Ti2Ag (space group I4/mmm) | vdW-DF3-opt2 | volume 16.9 Å³/atom
ZrPt (space group Cmcm) | DFT (PBEsol) | volume 18.7 Å³/atom; vs experiment: ZrPt (Pm-3m): volume 18.13 Å³/atom (diffraction)
CrB-type ScSi (space group Cmcm, orthorhombic) | LAK | volume 18.2 Å³/atom
GaV4S8 (space group F-43m) | DFT (PBE) | volume 17.7 Å³/atom; vs experiment: volume 17.34 Å³/atom (diffraction)
H3LiO6Se2 (space group Pc, monoclinic) | vdW-DF2 | volume 11.8 Å³/atom; vs experiment: volume 10.82 Å³/atom (diffraction)
B2 AlCo | PET-OMATPES (a learned potential that was trained on r2SCAN), at its own relaxed structure and not DFT's | volume 11.2 Å³/atom
P2S6Zn2 (space group C2/m, monoclinic) | revTPSS | volume 25.2 Å³/atom
BO2Rb (space group R-3c, rhombohedral) | LAK | volume 15.9 Å³/atom; vs experiment: volume 16.12 Å³/atom (293 K, diffraction)